Q: What does PET-MAD-S 1.6 (machine-learned potential) give for monoclinic Si₂GeN₄ in P2₁/m, #11?
A: The volume is 11 Å³/atom.

Q: What does GGA-PBEsol give for Ta2NbC3 in I4/mmm?
A: The volume is 11 Å³/atom.

Task: estimate the PBE+D3(BJ) result for triclinic SbI₃Cl₂F₆ in P-1, #2.
Answer: volume 25 Å³/atom

Q: What does GGA-PBE give for NaCuCl2 in P3m1?
A: The volume is 24 Å³/atom.

Task: estimate the GGA-PBE result for trigonal BeHgCdTe₃ in P3m1, #156.
Answer: volume 32 Å³/atom

Task: estimate the PET-OMat-S (machine-learned potential) result for rhombohedral ordered CdS₀.₅Se₀.₅ in R-3m, #166.
Answer: volume 22 Å³/atom

Task: estimate the GGA-PBEsol result for orthorhombic MoWVSi₆ in Fmm2, #42.
Answer: volume 13 Å³/atom

In experiments on TaC (Fm-3m), the volume is 11.04 Å³/atom (diffraction).
Task: estimate the r²SCAN result for rock-salt TaC in Fm-3m.
Answer: volume 11 Å³/atom

Task: estimate the GGA-PBEsol result for MgZnSe2 in P4/mmm.
Answer: volume 19 Å³/atom

Task: estimate the DFT-LDA result for orthorhombic Mn₃S₂Se in Immm, #71.
Answer: volume 15 Å³/atom

Task: estimate the DFT-LDA result for tetragonal ordered Sn₀.₂₅Si₀.₂₅Ge₀.₅ in P-4m2, #115.
Answer: volume 24 Å³/atom

Q: What does r²SCAN give for orthorhombic ordered In₀.₅Al₀.₅N in Pmn2₁, #31?
A: The volume is 13 Å³/atom.